compound	space group	case	expt.	theory	remark	result
TiSn3S8	R-3m	under uniaxial strain of +1% in the [1-100] direction	-	r²SCAN	-	average transverse strain -0.227 %
TiVO4	I-4m2	initial space group: Pmn21	-	r²SCAN	-	net spin moment 0.17 Bohr magnetons per atom
CuAu-type InGaP2	-	-	-	GGA-PBEsol	doubtful	total (electronic + ionic) dielectric constant 13.9
NaIO2Br2	Cmcm	-	-	LAK	doubtful	average electron effective mass 0.56 m₀
MoSSe	P-6m2	-	MoSSe (P3m1): band gap 1.96 eV (film, 1 layer, 13 K, scanning tunnelling spectroscopy)	rev-vdW-DF2	-	theoretical E_g 0.61 eV
C54 TiGe2	Fddd	under uniaxial strain of +0.75% in the [010] direction	unstrained TiGe2 (Fddd): volume 15.97 Å³/atom (diffraction)	MACE-MPA-0 (machine-learned potential)	-	volume 16.1 Å³ per atom
ScGe2InTe5	P3m1	-	-	LDA	doubtful	electronic density of states near the Fermi level (within about 0.2 eV) 0.171 states/eV per atom
FeCoO4	-	sheet	-	rSCAN	-	net spin moment 0.50 Bohr magnetons per atom